DFT results

Q: What does r²SCAN, from the optical spectrum give for rhombohedral Al2C3Hf5 (#166)?
A: The plasma frequency of the Drude term is 3.88 eV.

Q: What does HSE06 give for orthorhombic Gd2O5Zr (#63)?
A: The frequency of the highest optical mode at Γ calculated with the HSE06 hybrid functional, neglecting LO–TO splitting is 697 cm^-1, the band strength A of the most intense infrared absorption with the HSE06 hybrid functional is 2122 km/mol per formula unit, the volume-normalized sum of all IR mode intensities calculated with HSE06 is 60.87 km/mol per Å³, the HSE06 IR intensity ratio I_max/ΣI is 27 % and the position of the strongest IR peak (HSE06) is 362 cm^-1.

Q: What does DD-r²SCANH with spin-orbit coupling give for orthorhombic Ba3O7Ti2 (#42)?
A: The theoretical energy band gap is 4.5 eV.

Task: estimate the Boltzmann transport in two models of scattering (r²SCAN's bands fitted to HSE06's, with spin-orbit coupling) result for BaIn2Sb4 (Pnma) (temperature: 600, bands: hse06, doping: 19).
Answer: two-signed S(600 K) 181 μV K⁻¹

Task: estimate the r2SCAN result for Ta4Fe4Si7 (I4/mmm).
Answer: formation enthalpy -0.5 eV per atom

Task: estimate the r²SCAN+DMFT at 600 K with a fixed double counting, paramagnetic, with an assumed rate for phonons result for cubic Fe12Mn17 (#217).
Answer: DMFT resistivity at 600 K 126 micro-ohm cm and thermopower S (DMFT, PM phase, 600 K) -5 μV K⁻¹

Q: What does r2SCAN give for CaTa2Ru3 (P-3m1)?
A: The mean atomic volume is 16 Å3/atom.

Q: What does r2SCAN give for Mg2Ni2Ge (C2/c)?
A: The net spin moment is 0.0 μ_B/atom.

Task: estimate the Boltzmann equation in PET-MAD, on a structure that the potential relaxed and DFT didn't result for orthorhombic magnesium tetraboride (#62) (temperature: 300).
Answer: orientationally averaged κph at T = 300 K from the BTE with MLIP force constants 11.42 W m⁻¹ K⁻¹, lattice thermal conductivity along the most conductive direction at 300 K from the Boltzmann transport equation with a machine-learned potential 13.30 W m⁻¹ K⁻¹, lowest principal lattice thermal conductivity (LTC) at 300 K from a phonon BTE calculation with a machine learning potential (MLP) 9.22 W m⁻¹ K⁻¹, max/min LTC anisotropy at 300 K (MLIP-BTE) 1.44, MLIP-BTE average κ_lat at 300 K with no isotope scattering 12.42 W m⁻¹ K⁻¹ and average phonon linewidth-to-frequency ratio at 300 K from the Boltzmann transport equation with a machine-learned interatomic potential 1.28 %

Task: estimate the r2SCAN result for orthorhombic CPRu2Y (#63).
Answer: frequency of the highest optical mode at q = 0 neglecting LO–TO splitting 913 cm^-1, lowest optical phonon frequency 104 cm^-1 and vibrational frequency of yttrium moving in phase with its own copies 156.4 cm^-1

Q: What does r2SCAN give for rock-salt MgS (Fm-3m)?
A: The r2SCAN high-frequency relative permittivity is 4.90.
Experimentally, it has an electronic permittivity of 5.1 (rock salt).

Task: estimate the r2SCAN result for a rhombohedral Bi6NbO12(10-10) slab (#148) (remark: perhaps lowered by a distortion).
Answer: γ_surf 0.3 J/m^2

Q: What does linear response in PBEsol give for rhombohedral InSnTe2 (#166)?
A: The electron-phonon coupling constant is 0.79.
As measured, Sn0.5In0.5Te (alloy, Fm-3m) has an electron–phonon coupling constant of 0.7542 (doped, by McMillan's formula, McMillan formula from Tc and calorimetric Debye temperature).

Task: estimate the r²SCAN+DMFT at 600 K with J = 1.5 eV and a fixed double counting result for FeSi-type manganese monosilicide (j: 1.5, double counting: fixed, bands: r2scan, kelvin: 600).
Answer: relative change in ρ at one-tenth of the assumed scattering rate 0.00 %, paramagnetic-state power factor at 600 K from dynamical mean-field theory 0.1 μW/(cm K²) and paramagnetic DMFT electronic thermal conductivity at 600 K 6.5 W m⁻¹ K⁻¹

Q: What does r²SCAN with independent particles and HSE06's gap, at long wavelengths give for monoclinic gallium(III) telluride (#9)?
A: The static birefringence Δn (IPA) is 0.089 and the n(0) (IPA) is 3.09.

Q: What does Meep, on r²SCAN+rVV10 give for cubic OZn3Zr3 (#227)?
A: The WGP ER (λ = 193 nm) is 18.1 dB and the transmittance of the wire-grid polariser at a wavelength of 193 nm is 33 %.